SnSi2O6 [C2] | rigid-ion Morse (force field) | volume 14.8 Å³ per atom
PtPd3Ge2Si2 [Pm] | SevenNet-l3i5 (machine-learned potential) | volume 16.0 Å³ per atom
SnSi3O8 [Cmmm], Cmmm ordering | PBE | volume 9.1 Å³ per atom
Ag4AuNiSn2 [P-4m2] | PBEsol | volume 17.3 Å³ per atom
NaAgO [F-43m], +2% biaxial strain in the (001) plane | PET-MAD-S 1.6 (machine-learned potential) | volume 15.1 Å³ per atom [measured: unstrained NaAgO (I-4m2): volume 17.37 Å³/atom (diffraction)]
Bi3SbSe3Te3 [R3m] | PBE+D3(BJ) | volume 30.2 Å³ per atom
Zr3Hf2CN4 [R-3m], +1% (0001) biaxial strain | PET-MAD-S 1.6 (machine-learned potential) | volume 12.3 Å³ per atom
ReSSe [P63mc] | optB88-vdW | volume 19.2 Å³ per atom
InGaAs2 [R-3m], -0.8% biaxial strain in the (0001) plane | PBE | volume 21.6 Å³ per atom
niobium subcarbide (Nb2C) [P-3m1] | CHGNet 0.3.0 (machine-learned potential) | volume 14.4 Å³ per atom
AlNbB4 [Pmmm] | revPBE | volume 8.9 Å³ per atom
RuTiSr2O6 [P4/mmm], +3.6% (100) biaxial strain | r2SCAN | volume 12.8 Å³ per atom
MoReS2Se2 [P-6m2] | r²SCAN+D3(BJ) | volume 18.7 Å³ per atom
L10 iron platinum | EAM (force field) | volume 12.8 Å³ per atom [measured: volume 13.80 Å³/atom (diffraction)]
NiPt2TiSi4 [Pm], -1% (010) biaxial strain | PBE | volume 14.7 Å³ per atom
Ga8Te3Se3S2 [Cm], uniaxially strained by +4.5% along [010] | SevenNet-0+D3(BJ) (machine-learned potential) | volume 26.4 Å³ per atom
alpha-lithium metaaluminate, at 12 GPa | PBE | volume 7.7 Å³ per atom [measured: LiAlO2 (P41212) at ambient pressure: volume 10.52 Å³/atom (diffraction)]
Rb [Im-3m] | r2SCAN | volume 94.6 Å³ per atom [measured: volume 88.14 Å³/atom (77 K, diffraction)]
spinel CdAl2S4 [Fd-3m] | WC | volume 19.2 Å³ per atom [measured: CdAl2S4 (I-4): volume 22.82 Å³/atom (diffraction)]
HfTi3Si4 [Pmmm], +3% biaxial strain in the (001) plane | SevenNet-l3i5 (machine-learned potential) | volume 15.8 Å³ per atom
yttrium monotelluride (YTe) [P-6m2] | SCAN | volume 29.5 Å³ per atom [measured: YTe (Fm-3m): volume 28.30 Å³/atom (diffraction)]
Cr4NbTa [F-43m] | SevenNet-0 (machine-learned potential) | volume 14.0 Å³ per atom
HfZrVN3 [P3m1], -2.4% biaxial strain in the (0001) plane | PET-OMat-S (machine-learned potential) | volume 10.7 Å³ per atom
MnAl [P4/mmm] | r2SCAN (remark: not the ground state; doubtful: it relaxed to a cell whose proportions differ from the given one's by over 8%) | volume 14.2 Å³ per atom